First-principles data

crystal & symmetry & case & theory & result & measured \\
\hline
TaVPd6 & #123 & Mo(V) defect, 1 in 4 & r²SCAN & near-Fermi-level density of states (DOS, window half-width ≈ 0.4 eV) 0.504 states/eV per atom; total magnetic moment per cell 9.977 μB; max. atomic spin moment ms 2.173 μB & - \\
ScAuAl & #190 & Zn(Au) defect (next to 6 Al and 3 Sc), 1 in 12 & HSE06 & near-Fermi-level density of states (DOS, window half-width ≈ 0.4 eV) 0.306 states/eV per atom & - \\
Au8CuSn2 & Immm & - & rev-vdW-DF2 & near-Fermi-level density of states (DOS, window half-width ≈ 0.4 eV) 0.319 states/eV per atom & - \\
Y3GeC & #63 & - & HSE06 & near-Fermi-level density of states (DOS, window half-width ≈ 0.4 eV) 0.543 states/eV per atom & - \\
rhombohedral perovskite LaCuO3 & - & Ca(La) defect, 1 in 8 & HSE06 & near-Fermi-level density of states (DOS, window half-width ≈ 0.4 eV) 0.156 states/eV per atom & - \\
IrCo8Ni3 & #156 & - & GGA-PBEsol & near-Fermi-level density of states (DOS, window half-width ≈ 0.4 eV) 1.095 states/eV per atom; near-EF spin polarization -46.20 %; max. atomic spin moment ms 1.698 μB & - \\
Co21B6Sn2 & #225 & - & LDA & near-Fermi-level density of states (DOS, window half-width ≈ 0.4 eV) 1.294 states/eV per atom; near-EF spin polarization -18.64 %; max. atomic spin moment ms 1.065 μB & - \\
ZrGe & C2/c & - & mBEEF & near-Fermi-level density of states (DOS, window half-width ≈ 0.4 eV) 0.369 states/eV per atom & - \\
La6In2N & #225 & - & LDA & near-Fermi-level density of states (DOS, window half-width ≈ 0.4 eV) 0.975 states/eV per atom & - \\
Zr2Pd2Ag2InAl & #115 & neutral Vac(Ag) defect, 32-atom cell & GGA-PBEsol & near-Fermi-level density of states (DOS, window half-width ≈ 0.4 eV) 0.474 states/eV per atom & - \\
FeAgO4 & #88 & - & AM05 & near-Fermi-level density of states (DOS, window half-width ≈ 0.4 eV) 0.493 states/eV per atom & - \\
Nb3AlC2N2 & P3m1 & - & OFR2 & near-Fermi-level density of states (DOS, window half-width ≈ 0.4 eV) 0.494 states/eV per atom & - \\
CaNi3Si2 & #191 & Sr(Ca) defect, 1 in 6 & LDA & near-Fermi-level density of states (DOS, window half-width ≈ 0.4 eV) 0.559 states/eV per atom & - \\
Mo2Ir3Rh3 & #187 & neutral Mo(Ir) defect, 24-atom cell & r²SCAN & near-Fermi-level density of states (DOS, window half-width ≈ 0.4 eV) 0.653 states/eV per atom & - \\
NpNi2 & Fd-3m & - & GGA-PBEsol & near-Fermi-level density of states (DOS, window half-width ≈ 0.4 eV) 2.005 states/eV per atom; near-EF spin polarization 61.72 %; max. atomic spin moment ms 3.069 μB & - \\
silver antimony telluride (AgSbTe2) & #164 & neutral Te(Ag) defect (site 1 of 2), 36-atom cell & GGA-PBEsol & near-Fermi-level density of states (DOS, window half-width ≈ 0.4 eV) 0.473 states/eV per atom & - \\
BaCuSn & P-6m2 & - & GGA-PBEsol & near-Fermi-level density of states (DOS, window half-width ≈ 0.4 eV) 0.731 states/eV per atom & - \\
NbVInC & #164 & Ga(In) defect, 12.5% Ga & HSE06 & near-Fermi-level density of states (DOS, window half-width ≈ 0.4 eV) 0.400 states/eV per atom & - \\
Co2PtTe4 & #141 & P(Te) defect, 1 in 16 & r²SCAN & near-Fermi-level density of states (DOS, window half-width ≈ 0.4 eV) 0.455 states/eV per atom & - \\
HfZrPd4In2 & #187 & - & r²SCAN & near-Fermi-level density of states (DOS, window half-width ≈ 0.4 eV) 0.549 states/eV per atom & - \\
AgCu3Al6 & #156 & - & vdW-DF-C09 & near-Fermi-level density of states (DOS, window half-width ≈ 0.4 eV) 0.279 states/eV per atom & - \\
double perovskite barium dysprosium niobate & - & - & r²SCAN & near-Fermi-level density of states (DOS, window half-width ≈ 0.4 eV) 0.422 states/eV per atom; near-EF spin polarization -99.24 %; max. atomic spin moment ms 4.837 μB & - \\
ordered Zr0.5Ti0.5N & #99 & C(N) defect (site 1 of 8), 12.5% C & BLYP & near-Fermi-level density of states (DOS, window half-width ≈ 0.4 eV) 0.415 states/eV per atom & - \\
CoPd3 & #139 & - & MS1 & near-Fermi-level density of states (DOS, window half-width ≈ 0.4 eV) 1.243 states/eV per atom; near-EF spin polarization -64.35 %; max. atomic spin moment ms 2.311 μB & CoPd3 (alloy, Fm-3m): ordered moment = 2 μB (for Co, neutron diffuse scattering) \\